{"formula": "hcp yttrium", "case": "under uniaxial strain of +0.75% in the [11-20] direction", "xc": "r2SCAN", "lattice parameter along the a axis [Å]": 3.685, "unit-cell edge length c [Å]": 5.696, "theoretical density [g/cm3]": 4.386, "⟨dNN⟩ [Å]": 3.557, "shortest bond length from Y to its first coordination sphere [Å]": 3.557, "distance from yttrium to the furthest atom in its first coordination sphere [Å]": 3.713, "measured": "unstrained Y (P63/mmc): density = 4.47 g/cm³; unstrained Y (hcp, P63/mmc): a = 3.66 Å (298 K)"}
{"formula": "Si7Ge", "sg": "P-43m", "xc": "PBE", "lattice parameter along the a axis [Å]": 5.508, "theoretical density [g/cm3]": 2.675, "⟨dNN⟩ [Å]": 2.380}
{"formula": "Ge2As2Te5", "sg": "P-3m1", "case": "pressurized to 1 GPa", "xc": "rev-vdW-DF2", "lattice parameter along the a axis [Å]": 4.128, "unit-cell edge length c [Å]": 16.46, "theoretical density [g/cm3]": 6.378, "⟨dNN⟩ [Å]": 2.903, "shortest bond length from Ge to its first coordination sphere [Å]": 2.942, "distance from germanium to the furthest atom in its first coordination sphere [Å]": 2.966, "measured": "Ge2As2Te5 (trigonal, P-3m1) at ambient pressure: a = 4.084, c = 17.01 Å, density = 6.3 g/cm³ (X-ray density)"}
{"formula": "Si5GeN8", "sg": "Pm", "case": "under uniaxial strain of +0.75% in the [100] direction", "xc": "PBEsol", "lattice parameter along the a axis [Å]": 7.736, "b-axis lattice constant [Å]": 2.936, "unit-cell edge length c [Å]": 7.697, "theoretical density [g/cm3]": 3.568, "⟨dNN⟩ [Å]": 1.743, "shortest bond length from N to its first coordination sphere [Å]": 1.720}
{"formula": "Pb7Bi4Se13", "sg": "C2/m", "case": "+1% uniaxial strain along [100]", "xc": "PBEsol", "lattice parameter along the a axis [Å]": 14.14, "b-axis lattice constant [Å]": 4.190, "unit-cell edge length c [Å]": 23.36, "theoretical density [g/cm3]": 8.006, "⟨dNN⟩ [Å]": 2.893, "shortest bond length from Se to its first coordination sphere [Å]": 2.777, "measured": "Pb7Bi4Se13 (C2/m): a = 13.991, b = 4.262, c = 23.432 Å (300 K, on the paper's own axes); unstrained Pb7Bi4Se13 (monoclinic, C2/m): density = 8.06 g/cm³ (single crystal, 100 K, X-ray density)"}
{"formula": "Ga2TeSe", "sg": "P3m1", "case": "biaxially strained by +0.8% in the (0001) plane", "xc": "r²SCAN+D3(BJ)", "lattice parameter along the a axis [Å]": 3.951, "unit-cell edge length c [Å]": 32.73, "theoretical density [g/cm3]": 5.193, "⟨dNN⟩ [Å]": 2.501, "shortest bond length from Ga to its first coordination sphere [Å]": 2.418, "distance from gallium to the furthest atom in its first coordination sphere [Å]": 2.632}
{"formula": "TaVCo4", "sg": "F-43m", "xc": "PBEsol", "lattice parameter along the a axis [Å]": 6.530, "theoretical density [g/cm3]": 11.15, "⟨dNN⟩ [Å]": 2.436, "shortest bond length from V to its first coordination sphere [Å]": 2.706, "distance from vanadium to the furthest atom in its first coordination sphere [Å]": 2.828}
{"formula": "TiIr3O8", "sg": "Cmmm", "xc": "PBEsol", "lattice parameter along the a axis [Å]": 6.388, "b-axis lattice constant [Å]": 6.418, "unit-cell edge length c [Å]": 6.209, "theoretical density [g/cm3]": 9.818, "⟨dNN⟩ [Å]": 1.959, "shortest bond length from Ti to its first coordination sphere [Å]": 1.958}
{"formula": "Cu4AlGa3O8", "sg": "P-3m1", "xc": "PBE", "lattice parameter along the a axis [Å]": 2.986, "unit-cell edge length c [Å]": 23.08, "theoretical density [g/cm3]": 5.764, "⟨dNN⟩ [Å]": 1.906}
{"formula": "monostrontium ruthenate (SrRuO3)", "sg": "I4/mcm", "case": "under uniaxial strain of +2% in the [110] direction", "xc": "PBE", "lattice parameter along the a axis [Å]": 5.607, "unit-cell edge length c [Å]": 7.991, "theoretical density [g/cm3]": 6.259, "⟨dNN⟩ [Å]": 2.118, "shortest bond length from O to its first coordination sphere [Å]": 1.993, "distance from oxygen to the furthest atom in its first coordination sphere [Å]": 2.035, "measured": "unstrained SrRuO3 (orthorhombic perovskite, Pnma): density = 6518 kg/m³"}
{"formula": "CaFCl", "sg": "P4/nmm", "case": "+0.75% biaxial strain in the (001) plane", "xc": "LDA", "lattice parameter along the a axis [Å]": 3.808, "unit-cell edge length c [Å]": 6.572, "theoretical density [g/cm3]": 3.294, "⟨dNN⟩ [Å]": 2.498, "shortest bond length from F to its first coordination sphere [Å]": 2.301, "distance from fluorine to the furthest atom in its first coordination sphere [Å]": 2.301, "measured": "unstrained CaFCl (PbFCl type, P4/nmm): a = 3.894, c = 6.818 Å (single crystal, X-ray diffraction)"}
{"formula": "KNi2Se2", "sg": "I4/mmm", "xc": "PBEsol", "lattice parameter along the a axis [Å]": 3.872, "unit-cell edge length c [Å]": 12.80, "theoretical density [g/cm3]": 5.440, "⟨dNN⟩ [Å]": 2.539, "shortest bond length from Ni to its first coordination sphere [Å]": 2.344, "distance from nickel to the furthest atom in its first coordination sphere [Å]": 2.344, "measured": "a = 3.904, c = 13.443 Å (diffraction)"}
{"formula": "SnC2Si9", "sg": "P3", "xc": "PBE", "lattice parameter along the a axis [Å]": 6.328, "unit-cell edge length c [Å]": 6.051, "theoretical density [g/cm3]": 3.130, "⟨dNN⟩ [Å]": 2.020, "shortest bond length from Si to its first coordination sphere [Å]": 1.906, "distance from silicon to the furthest atom in its first coordination sphere [Å]": 2.399}
{"formula": "SnGe6Si", "sg": "P3m1", "xc": "PBEsol", "lattice parameter along the a axis [Å]": 4.060, "unit-cell edge length c [Å]": 13.34, "theoretical density [g/cm3]": 5.082, "⟨dNN⟩ [Å]": 2.469, "shortest bond length from Ge to its first coordination sphere [Å]": 2.435, "distance from germanium to the furthest atom in its first coordination sphere [Å]": 2.563}
{"formula": "CoAgCu", "sg": "Imm2", "case": "pressurized to 1.5 GPa", "xc": "PBEsol", "lattice parameter along the a axis [Å]": 2.619, "b-axis lattice constant [Å]": 3.576, "unit-cell edge length c [Å]": 8.194, "theoretical density [g/cm3]": 9.967, "⟨dNN⟩ [Å]": 2.551, "shortest bond length from Ag to its first coordination sphere [Å]": 2.619}
{"formula": "NiZnSe2", "sg": "R-3m", "case": "-1.6% biaxial strain in the (0001) plane", "xc": "PBE", "lattice parameter along the a axis [Å]": 3.573, "unit-cell edge length c [Å]": 18.58, "theoretical density [g/cm3]": 6.840, "⟨dNN⟩ [Å]": 2.529, "shortest bond length from Zn to its first coordination sphere [Å]": 2.692, "distance from zinc to the furthest atom in its first coordination sphere [Å]": 2.692}
{"formula": "Ni2MnSi", "sg": "Fm-3m", "xc": "PBEsol", "lattice parameter along the a axis [Å]": 5.620, "theoretical density [g/cm3]": 7.501, "⟨dNN⟩ [Å]": 2.433}
{"formula": "HP-LaPtSn", "xc": "PBE", "lattice parameter along the a axis [Å]": 7.726, "unit-cell edge length c [Å]": 4.213, "theoretical density [g/cm3]": 10.36, "⟨dNN⟩ [Å]": 2.972, "measured": "a = 7.626, c = 4.186 Å (Guinier X-ray powder diffraction)"}
{"formula": "TaMoSe3Te", "sg": "P3m1", "case": "-1% uniaxial strain along [1-100]", "xc": "rev-vdW-DF2", "lattice parameter along the a axis [Å]": 3.408, "unit-cell edge length c [Å]": 13.25, "theoretical density [g/cm3]": 7.942, "⟨dNN⟩ [Å]": 2.600, "shortest bond length from Se to its first coordination sphere [Å]": 2.558, "distance from selenium to the furthest atom in its first coordination sphere [Å]": 2.582}
{"formula": "MoReS2Te2", "sg": "Pm", "xc": "PBE+D3(BJ)", "lattice parameter along the a axis [Å]": 5.790, "b-axis lattice constant [Å]": 3.242, "unit-cell edge length c [Å]": 13.30, "theoretical density [g/cm3]": 8.020, "⟨dNN⟩ [Å]": 2.491, "conventional-cell β [°]": 93.87}
{"formula": "cobalt(II) chromite (CoCr2O4)", "sg": "F-43m", "case": "biaxially strained by -0.75% in the (111) plane", "xc": "r2SCAN", "lattice parameter along the a axis [Å]": 8.315, "theoretical density [g/cm3]": 5.245, "⟨dNN⟩ [Å]": 1.967, "shortest bond length from Co to its first coordination sphere [Å]": 1.957, "distance from cobalt to the furthest atom in its first coordination sphere [Å]": 1.964, "perpendicular strain ε⊥ along the (111) normal [%]": 0.632, "measured": "unstrained CoCr2O4 (Fd-3m): density = 5.14 g/cm³ (298 K)"}
{"formula": "In2PAs", "sg": "P3m1", "xc": "PBE", "lattice parameter along the a axis [Å]": 4.285, "unit-cell edge length c [Å]": 7.044, "theoretical density [g/cm3]": 4.974, "⟨dNN⟩ [Å]": 2.610}
{"formula": "KInZr2O6", "sg": "P4/mmm", "case": "pressurized to 5 GPa", "xc": "r2SCAN", "lattice parameter along the a axis [Å]": 4.062, "unit-cell edge length c [Å]": 8.117, "theoretical density [g/cm3]": 5.361, "⟨dNN⟩ [Å]": 2.178, "Zr-site bond length averaged over the 6 nearest neighbours [Å]": 2.048}
{"formula": "WMo2ReS8", "sg": "Pmm2", "xc": "rev-vdW-DF2", "lattice parameter along the a axis [Å]": 3.155, "b-axis lattice constant [Å]": 12.33, "unit-cell edge length c [Å]": 5.491, "theoretical density [g/cm3]": 6.360, "⟨dNN⟩ [Å]": 2.403}